Simulation summary

Within HSE06+D3(BJ), Ag₂SnCl₆ in R-3, no. 148 (-2% biaxial strain in the (0001) plane) is found to have a calculated min. direct gap of 3.300 eV.

Within B1WC, chalcopyrite AgAlS₂ (+2% biaxial strain in the (100) plane, other dimensions held) is found to have a calculated min. direct gap of 2.916 eV. Experimentally, unstrained AgAlS2 (I-42d) has a band gap of 3.13 eV (single crystal, room-temperature gap).

Within PBE0, ScBi₃Sb₂S₉ in P3m1, no. 156 is found to have a calculated min. direct gap of 1.677 eV.

GeBi₂Te₄ in I-4m2, no. 119 was studied in HSE06, where its calculated min. direct gap equals 0.169 eV. As measured, GeBi2Te4 (alloy, R-3m) has a band gap of 0.18 eV (10 K, photon-energy-dependent ARPES).

Within SCAN+rVV10, CuScSeTe in R3m (remark: doubtful: the gap is so narrow that the bands may be crossed or inverted) is found to have a calculated min. direct gap of 1.032 eV.

Sn2PtS6 in C2/m (-1.5% biaxial strain in the (001) plane, other dimensions held) was studied in r²SCAN+D3(BJ), where its calculated min. direct gap equals 1.755 eV.

Within BEEF-vdW, Ge₆SnSe₈ in R-3, no. 148 (+3.6% shear strain between [1-100] and [0001]) is found to have a calculated min. direct gap of 0.534 eV.

Within vdW-DF2, ZnTiF₆ in Fm-3m, no. 225 (at 12 GPa) is found to have a calculated min. direct gap of 3.978 eV.

Li₂Y₂SiS₆ in Cc, no. 9 was studied in HSE06, where its calculated min. direct gap equals 3.442 eV.

SnS₂ in Fd-3m, no. 227 (+1.2% shear strain between [001] and [110]) was studied in DD-r²SCANH, where its calculated min. direct gap equals 2.480 eV. As measured, unstrained SnS2 (CdI2 type (C6), P-3m1) has a smallest direct gap of 2.88 eV (direct transition, optical absorption).

ScGe₂BiTe₅ in P3m1, no. 156 (-1% biaxial strain in the (0001) plane) was studied in HSE06, where its calculated min. direct gap equals 1.005 eV.

ordered AuIn₀.₅Al₀.₅S₀.₅Se₁.₅ in P1, no. 1 was studied in HSE06, where its calculated min. direct gap equals 2.735 eV and its median of the energy distribution of optical transitions equals 5.982 eV.

perovskite YScO₃ (-3% uniaxial strain along [001]) was studied in GW (G₀W₀@r²SCAN), where its calculated min. direct gap equals 6.914 eV and its median of the energy distribution of optical transitions equals 10.92 eV.

C₄H₄Cl₂ in P-1, no. 2 (at 4.5 GPa) was studied in GW (G₀W₀@HSE06), where its calculated min. direct gap equals 4.629 eV.

Within B1WC, C₇H₅N in Pc, no. 7 is found to have a calculated min. direct gap of 4.740 eV.

Within HSE06, BaCaZnP₂ in Cmc2₁, no. 36 is found to have a calculated min. direct gap of 1.391 eV and a hole effective mass (harmonic mean over directions) of 0.456 m_0.